First-principles data

MACE-MPA-0 (machine-learned potential) run on orthorhombic Y4PtAl3 (Pmm2) (remark: without LO-TO splitting) finished: top zone-centre optical mode = 278 1/cm
PET-OMat-S (machine-learned potential) run on MnCu4Zn5 (P4/mmm) (remark: without LO-TO splitting) finished: top zone-centre optical mode = 236 1/cm
PET-OMat-S (machine-learned potential) run on orthorhombic FeAu4Cu3 (Pmmm) (remark: without LO-TO splitting) finished: top zone-centre optical mode = 206 1/cm
DFT-LDA run on SnS2, isolated sheet, -2.4% biaxial strain in its plane (remark: without LO-TO splitting) finished: top zone-centre optical mode = 378 1/cm
SevenNet-l3i5+D3(BJ) (machine-learned potential) run on C14H20CuF12N2O2 (P2/c) (remark: without LO-TO splitting) finished: top zone-centre optical mode = 3355 1/cm
GGA-PBEsol run on tetragonal RbMgLiTe2 (I-4m2) (remark: without LO-TO splitting) finished: top zone-centre optical mode = 320 1/cm
DFT-LDA run on cubic RbBaP (F-43m) (remark: without LO-TO splitting) finished: top zone-centre optical mode = 178 1/cm
GGA-PBEsol run on Ta2WAl (P4/mmm) (remark: without LO-TO splitting) finished: top zone-centre optical mode = 306 1/cm
SevenNet-l3i5 (machine-learned potential) run on Hf2PdO (Cmcm) (remark: without LO-TO splitting) finished: top zone-centre optical mode = 470 1/cm
SevenNet-0 (machine-learned potential) run on cubic NaLaRuH6 (F-43m) (remark: without LO-TO splitting) finished: top zone-centre optical mode = 1758 1/cm
GGA-PBEsol run on SrHfO3 (I4/mcm), on the lattice of SrTiO3 (remark: without LO-TO splitting) finished: top zone-centre optical mode = 1002 1/cm
r²SCAN+D3(BJ) run on monoclinic C6Cl4O2 (P2_1/c), at 4.5 GPa (remark: without LO-TO splitting) finished: top zone-centre optical mode = 1718 1/cm; vs measured: C6Cl4O2 (P21/c) at ambient pressure: highest zone-centre phonon 1690 cm⁻¹ (powder, FTIR absorption)